DFT results

Within DFT-PBE, the (100) surface of BaCdPF (P4/nmm) (13.1 Å film) is found to have a surface energy γ of 0.6 J/m^2. orthorhombic In<sub>2</sub>AlAs<sub>2</sub>Sb(100) (Imm2, No. 44) (6.4 Å film) was studied in WC (remark: doubtful: it includes the strain energy of another functional's geometry), where its surface energy γ equals 0.6 J/m^2. Within HSE06@PBE, a C<sub>N</sub> center (site 4 of 4) in α-silicon nitride (1 in 16) is found to have a calculated maximum bandgap in the neighbourhood of the Fermi energy of 3.146 eV, a calculated gap between the highest occupied and lowest unoccupied levels of 2.546 eV, a total spin moment m<sub>s</sub> of the cell of 1 μ_B and a largest single-site spin moment (m<sub>max</sub>) of 0.230 μ_B. When undoped Si3N4 (P31c) is measured, the optical gap is 5.6 eV (powder, diffuse reflectance edge). Within DFT-PBE, 3R-AgRhO<sub>2</sub>(11-20) (7.8 Å film) is found to have a workfunction of 4.5 eV.